Ba2CaS3 (No. 164); rev-vdW-DF2; calculated band gap Eg 1.97 eV
CsKS (R-3m), on the lattice of CsRbS; SCAN; calculated band gap Eg 2.26 eV
KNa2SbO4 (No. 121); HSE06 hybrid DFT; calculated band gap Eg 4.46 eV
K2Na2OSe (No. 99), +1.6% (100) biaxial strain, out-of-plane dimension fixed; DFT (PBEsol); calculated band gap Eg 1.61 eV
NiCu4 (No. 87), -1.2% (001) biaxial strain; DFT-LDA; calculated band gap Eg 0.00 eV [expt.: unstrained Cu0.8Ni0.2 (alloy): band gap 0 eV (metallic, no gap)]
Gd3ScS (No. 221); sX-LDA; calculated band gap Eg 0.00 eV
Lu2S2Te (Immm); DFT-LDA; calculated band gap Eg 1.56 eV
YLuO4 (C2/m); mTASK; calculated band gap Eg 5.47 eV
Al3PN2 (No. 156); HSE06 hybrid DFT; calculated band gap Eg 0.00 eV
RbLiTiF6 (No. 149); evGW@r2SCAN; calculated band gap Eg 11.92 eV
strontium thioaluminate (SrAl2S4) (No. 97), using the BaAl2S4 cell parameters; HSE06 hybrid DFT; calculated band gap Eg 4.68 eV
B2 LiPd, +2% (111) biaxial strain; HSE06 hybrid DFT; calculated band gap Eg 0.00 eV
LiZn2AlO4 (No. 121); evGW0@PBEsol; calculated band gap Eg 4.99 eV
In2Sb2S3Se3 (No. 160), using the Bi2Sb2S3Se3 cell parameters; HSE06+D3(BJ); calculated band gap Eg 1.29 eV
AgIn2AsTe2 (I-4m2); r2SCAN+SOC; calculated band gap Eg 0.00 eV
BeZnSeTe (P3m1), at 1 GPa; GLLB-SC; calculated band gap Eg 2.18 eV
Ti3NbMoGe3 (No. 99); HSE12s; calculated band gap Eg 0.00 eV
YScCu2Ge2 (P3m1), on the lattice of YScAu2Ge2; HSE12s+SOC; calculated band gap Eg 0.00 eV
Ga5P4Sb (No. 160), pressure: 4.5 GPa; evGW0@r2SCAN (remark: doubtful); calculated band gap Eg 0.85 eV
Ca2ScIO6 (No. 146); LC-ωPBE; calculated band gap Eg 9.16 eV
CdHgIn2F10 (No. 2); DD-r2SCANH; calculated band gap Eg 7.03 eV
PtFe2Pd (No. 123); TPSS; calculated band gap Eg 0.00 eV
ZrRu2Si (Fm-3m), at 6 GPa; HSE06 hybrid DFT; calculated band gap Eg 0.94 eV
Ag2CdO4 (No. 88); GW (G0W0 from r2SCAN); calculated band gap Eg 1.82 eV
silicon monotelluride (SiTe) (No. 194); HSE06 hybrid DFT; calculated band gap Eg 0.00 eV [expt.: SiTe (amorphous): optical gap 1.24 eV (mobility edge to mobility edge transition, pump-probe reflectivity)]
LiNbRhTl (No. 216); r2SCAN meta-GGA; calculated band gap Eg 0.95 eV
La3Zn2Ga (P4/mmm); HSEsol; calculated band gap Eg 0.00 eV
Sc2N (No. 166); HSEsol; calculated band gap Eg 0.00 eV
Sn2Ge3S2Se3 (R3m), -0.75% uniaxial strain along [0001]; r2SCAN+rVV10; calculated band gap Eg 0.20 eV
Hf2Ge (I4/mcm); HSE06 hybrid DFT; calculated band gap Eg 0.00 eV [expt.: band gap 0 eV (metallic, no gap)]
InGaAl2N4 (No. 160), -2.4% (0001) biaxial strain; PBE0; calculated band gap Eg 2.78 eV
ZrTiSe4 (No. 10); LDA (VWN); calculated band gap Eg 0.00 eV